Simulation summary

At the r²SCAN+D4 level, 3C-SiC [F$\bar{4}$3m, no. 216] shows an elastic constant C33 of 416 GPa, an elastic constant C44 of 264 GPa and an elastic constant C66 of 264 GPa. As measured, it has a C44 of 256 GPa (β, single crystal, 298 K).
At the RPBE level, Tl$_2$CeP$_2$S$_7$ [P2$_1$/c, no. 14] (remark: it relaxed far from the starting structure) shows a volume of 32.0 Å³/atom. When it is measured, the volume is 25.06 Å³/atom (175 K, diffraction).
According to DD-r²SCANH with spin-orbit coupling, cubic Rb$_2$SnBr$_6$ (geometry from r2SCAN plus rVV10 nonlocal correlation) has a computed band gap of 3.37 eV.
According to DFT-HSE06, rock salt EuTe has a computed least direct gap of 1.87 eV.
At the optB88-vdW level, hcp Cd shows a longitudinal speed of sound of 2.69 km/s, a transverse speed of sound of 1.24 km/s and a Debye temperature of 144 K. Experimentally, Cd (P63/mmc) has a longitudinal speed of sound of 2.78 km/s (plate (bulk) velocity), a transverse speed of sound of 1.5 km/s (polycrystal, 293 K) and a Debye temperature of 209 K (calorimetric, low-temperature limit).
According to r²SCAN+rVV10, NiB [Cmcm, no. 63] has a lattice constant a of 2.907 Å, a lattice constant b of 7.299 Å and a lattice constant c of 2.960 Å. In the lab, NiB (Cmcm) shows a = 2.925, b = 7.396, c = 2.966 Å (diffraction, on the paper's own axes).
According to PBEsol with ACBN0's U's, Na2CdGe2S6 [Cc] (on the r2SCAN structure) has a computed band gap of 3.26 eV.
According to RPBE, Cs$_2$Cd$_3$Te$_4$ [Ibam, no. 72] has a computed band gap of 1.66 eV. Experiment gives Cs2Cd3Te4 (Ibam) a band gap of 2.45 eV (single crystal, direct, undoped).
At the DFT-r2SCAN level, monoclinic WO$_2$ [P2$_1$/c, no. 14] shows a volume of 11.1 Å³/atom. Experimentally, it has a volume of 11.09 Å³/atom (diffraction).
At the r²SCANh level, EuCdGeSe4 [Ama2] (remark: in its own antiferromagnetic order) shows a net magnetic moment of 0.00 μB/atom.
According to DFT (LDA), tetragonal TlS [I4/mcm] has a formation energy of -0.22 eV/atom. In experiments on TlS (I4/mcm), the formation enthalpy is -52.72 kJ/mol (298 K).
According to r²SCAN+D3, Eu$_3$S$_4$ [I$\bar{4}$3d, no. 220] has a formation energy of -2.25 eV/atom.
At the B3LYP level, L12 YPd$_3$ [Pm$\bar{3}$m, no. 221] shows a lattice constant a of 4.168 Å. Experimentally, YPd3 (Pm-3m) has a = 4.074 Å (AuCu3 I type (L1_2)).
At the HSE06+D3 level, K$_3$GdF$_6$ [P2$_1$/c, no. 14] shows a computed band gap of 8.42 eV.
According to DFT-PBEsol, Tl2Hg3Te4 [C2/c] has a computed least direct gap of 0.41 eV. Measurements on it find an optical gap of 0.9 eV (at an unstated temperature).
According to HSE06+D3, A15 V3Ge [Pm-3n] has a lattice constant a of 4.657 Å. In the lab, V3Ge (Pm-3n) shows a = 4.769 Å (beta-W type (A15), X-ray diffraction).